Simulation summary

Pb16AuZr12Ti3O48 (P1) by r2SCAN → atomic volume 14.2 Å3/atom
NbPd6Ag (P4/mmm, no. 123) by r2SCAN → atomic volume 15.4 Å3/atom
ErAgGe (P-62m, no. 189) by r2SCAN → atomic volume 20.1 Å3/atom; vs expt.: volume = 20.01 Å³/atom (diffraction)
titanium arsenide (TiAs) (P63/mmc, no. 194) by r²SCAN+rVV10 → atomic volume 17.1 Å3/atom
SrY2Te4 (P2/m, no. 10) by r²SCAN+rVV10 → atomic volume 36.4 Å3/atom
Ba3CaGe2 (P21/m) by r²SCAN+rVV10 → atomic volume 35.3 Å3/atom
Zr2Ni3Ge4 (Cmce, no. 64) by PBEsol → atomic volume 14.4 Å3/atom
NeNi32Ge16Si16 (P1), no spin by r2SCAN → atomic volume 12.7 Å3/atom
MnFeCo2 (P4/mmm) by r2SCAN → atomic volume 11.5 Å3/atom
Ba2V2O7 (P-1) by HSE06 → atomic volume 16.7 Å3/atom
Sc5Hf3N8 (R-3m) by r²SCAN+rVV10 → atomic volume 11.4 Å3/atom
Zr4Cu2N (Fd-3m, no. 227) by r2SCAN → atomic volume 16.6 Å3/atom
tetragonal GeS2 (I-42d) by r²SCAN+rVV10 → atomic volume 23.3 Å3/atom; vs expt.: volume = 22.88 Å³/atom (diffraction)
orthorhombic palladium disulfide by r2SCAN → atomic volume 20.1 Å3/atom; vs expt.: volume = 18.99 Å³/atom (diffraction)
NaPd3B (P6/mmm, no. 191) by r2SCAN → atomic volume 14.7 Å3/atom
SrPdZr7O16 (P1, no. 1) by r²SCAN0 → atomic volume 12.4 Å3/atom
Sr3Sc4O9 (R3, no. 146) by HSEsol → atomic volume 13.3 Å3/atom
CdAl4As4S (R3m, no. 160) by r2SCAN → atomic volume 23.2 Å3/atom
Bi8InIr7O32 (P1, no. 1) by r²SCANh → atomic volume 12.8 Å3/atom
Rh4Ge5 (P-4c2, no. 116) by r²SCAN+rVV10 → atomic volume 15.8 Å3/atom
La5Ge3N (I4/mcm, no. 140) by r²SCAN+rVV10 → atomic volume 27.2 Å3/atom
Sr2Zn3As2O2 (I4/mmm, no. 139) by r²SCAN+rVV10 → atomic volume 17.3 Å3/atom
Co2Be (I4/mmm, no. 139) by r2SCAN → atomic volume 9.4 Å3/atom
TaRhGe (Pnma) by r2SCAN → atomic volume 15.2 Å3/atom